Simulation summary

Formula	Symmetry	Case	Functional	Remark	Result	observed
niobium tungsten sulfide (NbWS4)	P-6m2	Sc on the Nb site, substitution level 1/4	MACE-MPA-0 (machine-learned potential)	doubtful: it includes the strain energy of another functional's geometry	substitution energy E_sub 0.0 eV	-
perovskite potassium magnesium trifluoride	-	Sb on the Mg site, substitution level 1/7	revPBE	doubtful: it includes the strain energy of another functional's geometry	substitution energy E_sub 7.3 eV	-
TaNb3C2N2	Pmm2	-	PET-OMat-S (machine-learned potential)	-	isotropic shear modulus μ (Hill approximation) 175.3 GPa; Young's modulus (Voigt–Reuss–Hill average) 438.0 GPa; Poisson's ratio (Hill) 0.249	-
Li2NbBiO6	R-3	(11-20) surface, 5.2 Å film	HSE03	-	calculated energy band gap 2.4 eV	-
bismuth trisulfide (Bi2S3)	C2/m	-	SevenNet-l3i5+D3(BJ) (machine-learned potential)	-	bulk modulus 37 GPa	Bi2S3 (Pnma): bulk modulus 36.6 GPa
Li4CaCdGe2	R-3m	Sc substituting for Ca, 1 in 4	r2SCAN	-	electronic density of states near the Fermi level (within about 0.4 eV) 0.240 states/eV per atom	-
rubidium lanthanum sulfide (RbLaS2)	R-3m	Lu on the La site, substitution level 1/7	HSE06+D3(BJ)	-	calculated largest gap near EF 3.531 eV; calculated energy gap between occupied and unoccupied states 3.531 eV	RbLaS2 (R-3m): band gap 3.84 eV (doped, band edge in photoluminescence excitation)
MgCdZn2Si2O8	C2/m	-	PBEsol	-	cell volume per atom 10 A^3/atom	-
ordered W0.75Mo0.25Se2	P-6m2	neutral antisite Se on the W sublattice (site 2 of 2), 36-atom cell, chemical potentials of the pure elements	LDA	doubtful: it includes the strain energy of another functional's geometry	E_f 4.4 eV	-
cadmium tin diphosphide (CdSnP2)	P3m1	-	WC	-	calculated energy band gap 0.0 eV	CdSnP2 (chalcopyrite, I-42d): band gap 1.16 eV
TiSnS2Se2	-	free-standing 2D crystal	PBE	-	work function φ 5.9 eV	-
L10 MgIn(1 1 0) surface	-	d_slab = 9.3 Å	LDA	-	electronic density of states near the Fermi level (within about 0.2 eV) 0.437 states/eV per atom	-
GeSi2N4	P21/m	(010) surface, 7.4 Å film	HSE06@PBE	-	calculated smallest direct gap 2.337 eV	-
cadmium magnesium zinc telluride (CdMg2ZnTe4)	Pm	-	PBEsol	-	formation energy from the elements -0.6 eV atom⁻¹	-
ordered Sn2.25Si0.75O4	C222	neutral vacant O site (site 5 of 6), 28-atom cell, chemical potentials of the pure elements	r2SCAN	-	E_f 3.8 eV	-
iron titanium sulfide (FeTi2S4)	C2/m	-	PBEsol	-	formation energy from the elements -1.3 eV atom⁻¹	-
alpha-germanium	-	-	LDA	-	bulk modulus 74 GPa	bulk modulus 77 GPa (experimental reference value)
lead cadmium telluride (PbCdTe2)	R-3m	Cl on the Te site, substitution level 1/14	PET-OMat-S (machine-learned potential)	-	substitution energy E_sub -1.3 eV	-
germanium monotelluride (GeTe)	Pnma	(0 0 1)-oriented surface, d_slab = 6.4 Å	LDA	-	EA 4.2 eV	GeTe (R3m): electron affinity 4.2 eV (2e+20 carriers per cm³, from Al-Al2O3-GeTe junction, tunnelling)
hafnium tungsten nitride (HfWN2)	P-6m2	(11-20)-oriented surface, d_slab = 5.9 Å	PBE	-	work function φ 4.1 eV	-
TiSe2O6	P21/c	-	PBE	-	calculated largest gap near EF 2.519 eV; calculated energy gap between occupied and unoccupied states 2.519 eV	-
PdNiGe2	Pmc21	(010) surface, 18.0 Å film	r2SCAN	-	surface energy 1.6 J/m^2	-
periclase (magnesia)	-	(0 0 1)-oriented surface, d_slab = 10.5 Å	r2SCAN	-	EA 1.2 eV	MgO (rocksalt, Fm-3m): electron affinity 0.85 eV (300 K)
ferroelectric lithium metatantalate(11-20) surface	-	d_slab = 7.8 Å	PBE	-	surface energy 1.3 J/m^2	-
CuSnO2	P4mm	sheet, 3 layers	PBEsol+D3	-	electronic density of states near the Fermi level (within about 0.2 eV) 0.339 states/eV per atom	-
indium(III) phosphide (InP)	P63/mmc	(10-10)-oriented surface, d_slab = 13.4 Å	LDA	-	electronic density of states near the Fermi level (within about 0.2 eV) 0.507 states/eV per atom	-
KNb4O5F	P4/mmm	C on the O site (4-fold site), substitution level 1/15	r2SCAN	-	substitution energy E_sub 5.6 eV	-
TiZrCN	R3m	Sn on the Zr site, substitution level 1/7	WC	doubtful: it includes the strain energy of another functional's geometry	substitution energy E_sub 6.1 eV	-
hafnium aluminum carbide (Hf5Al2C3)	R-3m	-	r²SCAN+rVV10	-	electronic density of states near the Fermi level (within about 0.4 eV) 0.265 states/eV per atom	-
4H-tin(IV) selenide	-	free-standing 2D crystal, N = 3 layers	HSE06@PBE	doubtful	ionisation energy 6.3 eV	-
α-cadmium(II) sulfate(1 0 0) surface	-	d_slab = 6.6 Å	PBE+D3	-	calculated energy band gap 2.6 eV	-
Ge2Ga2Te5	P-3m1	-	LDA	-	formation energy from the elements -0.1 eV atom⁻¹	-